crystal	space group	experiment	functional	result
potassium copper palladium chloride K₂Cu₂PdCl₆	C2/m	-	r2SCAN+rVV10	electron occupation of the 3p subshell per chlorine atom 5.6; normalized first moment of the occupied Cl 3p projected density of states about the VBM -3.69 eV
SrZrIr₂Al intermetallic	I4̄m2	-	DFT (r2SCAN)	enthalpy of formation -0.78 eV per atom
Mg4GaSn	P4/mmm	-	DFT (r2SCAN)	Fermi-level DOS including spin-orbit effects 0.36 per eV per atom
strontium lanthanum manganese oxide Sr₂LaMn₂O₇	I4/mmm	ordered moment 2.63 μB (bilayer Ruddlesden-Popper, tetragonal, type-A AFM, for Mn, 20 K, single crystal neutron diffraction)	r2SCAN+U	local magnetic moment on Mn 3.05 Bohr magnetons
GdThAu2	Pmn21	-	DFT (r2SCAN)	⟨q_Bader⟩(Gd) 1.56 e; ⟨q_Bader⟩(Th) 1.69 e; ⟨q_Bader⟩(Au) -1.63 e
Ti₃Fe intermetallic	Cmcm	-	DFT (r2SCAN)	(ρλ)_max (worst transport axis) 31.0 ×10⁻¹⁶ Ω m²
Ag2Sc2ZrS6	P-31m	-	DFT (r2SCAN)	electron band mass 0.64 m_0
Ca₄AuBi₂ intermetallic	R3̄m	-	r2SCAN+rVV10	Fermi-level DOS including spin-orbit effects 0.61 per eV per atom